| Crystal | Symmetry | Case | experiment | Method | Remark | Result |
|---|---|---|---|---|---|---|
| Ru3MoSi2 | P4/mmm, #123 | Co atom occupying a Ru lattice site (Co_{Ru}) (13-fold site), 1 out of 12 | - | r²SCAN | - | substitution energy 0.62 eV |
| Sn3In2S7 | P2_1/m, #11 | neutral vacant S site (Va_{S}) (site 2 of 7), pure-element reservoirs, 48-atom supercell | - | r²SCAN | - | ΔEf 1.69 eV |
| Ru3Co | P63/mmc | (0001) surface, 8.3 Å film | - | mBEEF | doubtful: it includes the strain energy of another functional's geometry | surface formation energy 2.64 J m⁻² |
| AlPtMnTi | F-43m, #216 | (110) surface, d_slab = 8.5 Å | - | r²SCAN+rVV10 | - | largest atomic spin magnetic moment 4.199 Bohr magnetons |
| MnBaS2O8 | R-3, #148 | Cl atom occupying an O lattice site (Cl_{O}) (3-fold site), 1 out of 32 | - | PBEsol+DMFT | - | largest persistent d-electron local moment in the paramagnet 4.882 Bohr magnetons; maximum short-time (τ = 0) d-shell moment 4.893 Bohr magnetons |
| WMnO4 | Cmcm, #63 | neutral vacant W site (Va_{W}), 36-atom supercell | - | HSEsol | not the ground state; doubtful | theoretical largest energy gap near the Fermi level 1.647 eV; theoretical electronic gap between occupied and empty levels 1.647 eV; net spin magnetization integrated over the cell 26 Bohr magnetons; largest atomic spin magnetic moment 4.384 Bohr magnetons |
| CuHf6As2 | P-62m, #189 | - | - | GGA-PBEsol | - | lowest optical-branch frequency at the BZ center (negative for an imaginary mode) 96.87 cm-1 |
| Al2GaN3 | P4/nmm, #129 | - | Al2GaN3 (alloy, P63mc): band gap 4.87 eV (film, optical transmittance and reflectance) | HSE | - | theoretical largest energy gap near the Fermi level 3.839 eV; theoretical electronic gap between occupied and empty levels 3.839 eV |